DFT results

| compound | space group | case | functional | remark | result | observed |
|---|---|---|---|---|---|---|
| ordered Sn₀.₁₂₅Ge₀.₁₂₅Si₀.₇₅ | #38 | V_Ge×, 64-atom cell | LDA | - | theoretical gap between filled and empty levels 0.000 eV | - |
| Sc3NiGa2Al3 | P31m | Cu substituting for Ga, 1 in 6 | r²SCAN | - | density of states within about 0.4 eV of the Fermi level 0.346 states/eV per atom | - |
| Nb₁₀LiGa₇ | #8 | close pair | r2SCAN+SOC | - | density of states within about 0.4 eV of the Fermi level 0.498 states/eV per atom | - |
| TiNi₅ | - | (010)-cut slab, about 10 Å thick, with Cu for the outermost Ni | optB86b-vdW | - | theoretical band gap 0.00 eV | - |
| (001) Bi₃GaO₆ surface | #14 | 16.2 Å film | HSE | doubtful: it includes the strain energy of another functional's geometry | surface energy 0.58 J/m² | - |
| inverse spinel Co₂TiO₄ | #74 | Zr_Ti, 1 in 4 | GGA-PBEsol | not the ground state; doubtful: the moment doesn't fit the electron count, so bands are partly filled on this k-mesh | density of states within about 0.4 eV of the Fermi level 0.691 states/eV per atom; spin polarisation near the Fermi level -60.12 %; net spin moment of the cell 23.88 μB; largest spin moment on one atom 2.507 μB | - |
| Zr5In | Cmmm | (100) surface, 8.8 Å film | HSE12s | - | density of states within about 0.2 eV of the Fermi level 1.107 states/eV per atom | - |
| CaCuF₆ | #148 | V_Ca×, 32-atom cell | PBEsol+DMFT | - | largest lasting moment of a d shell in the paramagnet 1.387 μB; largest instantaneous moment of a d shell 1.501 μB | - |
| CaThI6 | C2/m | sheet, 1 layer | rVV10 | - | electron affinity 3.70 eV | - |
| Pt2PdIn4 | R-3m | (10-11) surface, 10.8 Å film | HSE | - | theoretical band gap 0.00 eV | - |
| AsS2 | P21 | - | r2SCAN+rVV10 | - | lattice constant a 7.160 Å; lattice constant b 10.02 Å; lattice constant c 7.919 Å; β of the conventional cell 106.2 ° | a = 7.916, b = 9.937, c = 7.118 Å (on the paper's own axes) |
| (101̄1) Ag₇In₆ surface | #166 | 4.8 Å film | MACE-MPA-0 (machine-learned potential) | - | surface energy 0.54 J/m² | - |
| NdGa6 | P4/nbm | neutral Ga vacancy (5-fold site), 28-atom cell, Ga-rich | GGA-PBEsol | - | formation energy 1.31 eV | - |
| YIr2Si2 | P4/nmm | - | vdW-DF | - | density of states within about 0.4 eV of the Fermi level 0.474 states/eV per atom | - |
| BaMnRhP₂ | #119 | V_Ba×, 25-atom cell, from the pure elements | r²SCAN | doubtful: it includes the strain energy of another functional's geometry | formation energy 2.34 eV | - |
| Mg2Cd2HgSeTe4 | C2 | - | r²SCAN | - | hole mass (harmonic mean over directions) 0.313 m_e; shear modulus (Hill average) 14.30 GPa; Young's modulus (Hill average) 38.47 GPa; energy of mixing from Cd4HgSeTe4 and Mg4HgSeTe4 in the I-4 structure 0.695 meV/atom; Poisson's ratio (Hill average) 0.345; longitudinal speed of sound in a polycrystal 3.366 km/s | - |